Calculations on Ag2CuRu (P3m1, No. 156) (in the unit cell of Ag2CuAl) with DFT (PBEsol) yield a near-Fermi-level density of states (DOS, window half-width ≈ 0.2 eV) of 0.851 states/eV per atom, an average band velocity magnitude at EF of 3.704 10⁵ m/s, an electron spin polarization in an energy window around EF of 0.43 %, a directionally averaged bare plasma frequency of 5.519 eV, an intraband plasma energy for polarisation parallel to the basal plane of 5.844 eV and an intraband plasma energy for polarisation parallel to the c axis of 4.805 eV.
Calculations on antifluorite Rb2S (Fm-3m) (at 2 GPa) with DFT (PBEsol) yield a VRH Poisson's ratio of 0.360, a longitudinal sound velocity vl (polycrystalline) of 3.357 km s⁻¹, a polycrystalline transverse sound velocity of 1.571 km s⁻¹ and a Debye temperature ΘD from the average sound velocity of 162.0 K.
Calculations on zinc oxide (F-43m, No. 216) (at 10 GPa) with HSE06@PBE yield a computed VBM–CBM gap of 2.61 eV. Experimentally, ZnO (zinc blende, F-43m) at ambient pressure has a band gap of 3.27 eV.
Calculations on boron nitride (F-43m, No. 216) (+1% (001) biaxial strain) with GLLB-SC yield an average electron effective mass of 0.39 m_0.
With r2SCAN meta-GGA, we obtain for Pd2CuIn (P-6m2) (on the lattice of Ag2CuIn) (remark: doubtful) a near-Fermi-level density of states (DOS, window half-width ≈ 0.2 eV) of 0.440 states/eV per atom.
With r2SCAN meta-GGA, we obtain for In2AsN (P-4m2, No. 115) a volume per atom of 21.4 A^3/atom.
Calculations on GaAl2PN2 (P3m1, No. 156) with PET-OMAD-S (machine-learned potential) yield a volume per atom of 13.6 A^3/atom.
With DFT (PBE), we obtain for B1 cadmium sulfide a relative energy vs. the wurtzite polymorph of 140.9 meV/atom.
Calculations on NbRu3Al2 (P-3m1, No. 164) with DFT (PBE) yield a near-Fermi-level density of states (DOS, window half-width ≈ 0.2 eV) of 0.447 states/eV per atom.
Calculations on zinc silicon nitride (R3m, No. 160) (+0.75% (0001) biaxial strain) with PBE+D3(BJ) yield a volume per atom of 10.6 A^3/atom.
Calculations on tetragonal TlInSe2 (I4/mcm) with HSE06@PBE yield a computed VBM–CBM gap of 1.13 eV. Experimentally, TlInSe2 (I4/mcm) has a band gap of 1.12 eV (thermal gap from electrical transport).
Calculations on Ti2InC (P63/mmc) with DFT (PBEsol) yield a volume per atom of 14.7 A^3/atom.